DFT results

## ordered Rb0.5K0.5C (010) surface [Pnma, no. 62], 14.3 Å thick film
HISS results
ionization energy: 4.75 eV

## Y4Ni3PdSi2 [Cm, no. 8]
r²SCAN results
mean distance from Ni to its 10 nearest neighbours: 2.763 Å
mean distance from Pd to its 10 nearest neighbours: 2.815 Å

## Nb3W5 [Im-3m], neutral W vacancy (next to 6 Nb and 2 W), 32-atom cell
HSE06 results
density of states within about 0.4 eV of the Fermi level: 0.529 states/eV per atom

## Cu2ZnSnSeTe3 [Cm], neutral Cu vacancy, 32-atom cell, from the pure elements
PBEsol results
defect formation energy: 0.34 eV

## Hf2Zr4GaSb2 [Amm2]
BEEF-vdW results
energy of formation: -0.59 eV/atom

## CdHg2Te3 (010) surface [Cc, no. 9], 20.7 Å thick film
MACE-MPA-0 (machine-learned potential) results
surface energy: 0.13 J/m2

## ordered Ge0.5Si0.5C [Ama2, no. 40]
r²SCAN results
energy of formation: 0.87 eV/atom

## Sc3As2Se [C2/c, no. 15]
vdW-DF-cx results
remark: doubtful: it includes the strain energy of another functional's geometry
energy of formation: -1.63 eV/atom

## RbIO3 [Pmn21], (100) surface, 12.6 Å film
HSE06 results
surface energy: 0.17 J/m2

## CuAlCl4 [Pna21]
r²SCAN results
lattice constant a: 12.73 Å
lattice constant b: 7.599 Å
lattice constant c: 6.113 Å
experimental value: a = 12.839, b = 7.646, c = 6.126 Å (293 K, diffraction, on the paper's own axes)

## CaIn5O8 [F-43m, no. 216], neutral missing Ca atom (V_Ca), 56 atoms per supercell
MS0 results
density of states within about 0.4 eV of the Fermi level: 0.039 states/eV per atom

## RbLiTeCl6 [P312, no. 149]
PBEsol results
bulk modulus: 13 GPa

## Zr2ZnAl, (100) film, about 11 Å thick ({110} on the underlying tetragonal axes), with In for the outermost Al
AM05 results
work function: 3.37 eV

## HfZr2W3N6 [P3, no. 143]
r²SCAN results
energy of formation: -1.18 eV/atom

## NbRhAu [I4mm], neutral Rh-on-Au antisite, 27-atom cell
OFR2 results
density of states within about 0.4 eV of the Fermi level: 0.585 states/eV per atom

## BiSb2GaTe6 [P1, no. 1], neutral missing Sb atom (V_Sb) (site 1 of 2), 30 atoms per supercell
HSE06+D3(BJ) results
computed widest gap near the Fermi level: 0.669 eV
computed gap between filled and empty levels: 0.000 eV

## wolframite-type GaNbO4 (001) surface, 7.4 Å thick film
HISS+SOC results
computed smallest direct gap: 5.056 eV

## SrSnS2 (100) surface [Pmn2_1, no. 31], 8.3 Å thick film
HISS results
computed band gap: 2.11 eV

## YZrZn2 (110) surface [Fm-3m, no. 225], 7.2 Å thick film
r²SCAN results
density of states within about 0.2 eV of the Fermi level: 1.009 states/eV per atom

## L12 VRh3, Zr-on-vanadium substitution (Zr_V), 1 out of 8
r²SCAN results
density of states within about 0.4 eV of the Fermi level: 0.684 states/eV per atom

## Cu6InO8 [I4/mmm, no. 139], S-on-O substitution (S_O), 1 out of 16
r²SCAN results
density of states within about 0.4 eV of the Fermi level: 0.434 states/eV per atom

## Ba3LaO4 (100) surface [I4/mmm, no. 139], 10.7 Å thick film
HSE06 results
work function: 2.56 eV

## FeIrCo4 (110) surface [Pmmm, no. 47], 4.1 Å thick film
r²SCAN results
remark: not the ground state; doubtful: it includes the strain energy of another functional's geometry
surface energy: 2.17 J/m2

## Cs2AgCuCl6 [I4/mmm, no. 139]
PBEsol results
reflectance at 589 nm: 12.75 %
refractive index at 589 nm: 1.099
extinction coefficient at 589 nm: 0.795
refractive index at 193 nm: 2.155
extinction coefficient at 193 nm: 0.398

## VRu3Si2 (110) surface [P4/mmm, no. 123], 8.2 Å thick film
r²SCAN results
density of states within about 0.2 eV of the Fermi level: 0.432 states/eV per atom
spin polarisation near the Fermi level: 29.34 %

## KBiTe2 (10-10) surface [R-3m, no. 166], 5.2 Å thick film
PBEsol+D3(BJ) results
remark: doubtful: it includes the strain energy of another functional's geometry
surface energy: 0.70 J/m2

## TiV2N [P4/nmm, no. 129]
PBEsol results
volume: 11.4 Å³/atom

## Ag9Cu [P4/m], (110) surface, 9.0 Å film
SCAN+rVV10 results
density of states within about 0.2 eV of the Fermi level: 0.294 states/eV per atom

## TiTa2Ru4Al [P4/mmm, no. 123]
HSE06 results
remark: doubtful: it includes the strain energy of another functional's geometry
energy of formation: -0.83 eV/atom

## PtN2 [Pa-3, no. 205], Ru-on-Pt substitution (Ru_Pt), 1 out of 8
TASK results
remark: doubtful: the moment doesn't fit the electron count, so bands are partly filled on this k-mesh
computed widest gap near the Fermi level: 0.502 eV
computed gap between filled and empty levels: 0.000 eV

## Ti2Ag [P2/m, no. 10]
LDA results
computed band gap: 0.00 eV

## Sc5In4Ga [P4/mmm]
SevenNet-0 (machine-learned potential) results
shear modulus (Hill average): 13.38 GPa
Young's modulus (Hill average): 37.77 GPa
elastic constant C11: 80.17 GPa
elastic constant C12: 58.20 GPa
elastic constant C13: 71.84 GPa
elastic constant C33: 88.30 GPa